monoclinic Cd3SeTe2 [C2/c, no. 15] | PET-OMat-S (machine-learned potential) | V/N 28 Å³ per atom
Sc2Ru3In [Cmmm] | DFT-PBEsol | V/N 16 Å³ per atom
CsI [Fm-3m] | PET-OMAD-S (machine-learned potential) | V/N 56 Å³ per atom; vs experimental value: CsI (Pm-3m): volume 47.62 Å³/atom (diffraction)
hexagonal LaTeF [P63/mmc, no. 194] | DFT-PBEsol | V/N 23 Å³ per atom